DFT results

We ran PET-MAD-S 1.6+D3(BJ) (machine-learned potential) on Ga3ScO6 (No. 8) (P = 4 GPa) and found that its volume is 10 Å³ per atom.
We ran GGA-PBE on InScO3 (No. 155) (fixed InGaO3 cell) and found that its electron effective mass is 0.36 electron masses.
When InP is calculated with GGA-PBEsol (remark: without LO-TO splitting), the highest zone-center phonon is 299 cm⁻¹. Measurements on it find a highest zone-centre phonon of 302 cm⁻¹ (zinc blende, confocal micro-Raman).
We ran PET-OMat-S (machine-learned potential) on Al2RuFeO6 (R3) (+2.25% biaxial strain in the (0001) plane) and found that its volume is 10 Å³ per atom.
We ran r²SCAN+D3(BJ) on Sn2SSe3 (No. 164) (P-3m1 site ordering, fraction of unlike pairs = 25%) (remark: doubtful: it includes the strain energy of another functional's geometry) and found that its energy relative to the P3m1 order is 0.186 meV/atom.
When pyrargyrite Ag3SbS3 (R3c) (-2.4% biaxial strain in the (0001) plane) is calculated with PET-OMat-S+D3(BJ) (machine-learned potential), the volume is 21 Å³ per atom. In experiments on unstrained Ag3SbS3 (R3c), the volume is 21.91 Å³/atom (diffraction).
We ran GGA-PBE on B2 MnNi (Pm-3m) (remark: not the ground state) and found that its volume is 12 Å³ per atom. Experimentally, MnNi (Pm-3m) has a volume of 13.23 Å³/atom (diffraction).
We ran GGA-PBEsol on In3As2Sb (No. 156) (uniaxial [11-20] strain of -1.5%) and found that its energy relative to the unstrained cell is 1.115 meV/atom and its uniaxial stress, positive in tension is -0.891 GPa.
When SnSi6C7 (R3m) (-2% biaxial strain in the (0001) plane) is calculated with GFN1-xTB (tight binding), the hole mass (harmonic mean over directions) is 1.291 m_e.
When TiTaRu2 (P4/mmm) (+4.5% shear strain between [100] and [001]) is calculated with GGA-PBEsol, the computed band gap is 0.0 eV.
When FePt2Pd (P4/mmm) is calculated with r²SCAN (remark: not the ground state), the volume is 15 Å³ per atom.
When K5CuSb2 (No. 166) ((0001)-plane biaxial strain: -2.4%) is calculated with PBEsol0, the computed smallest direct gap is 2.473 eV.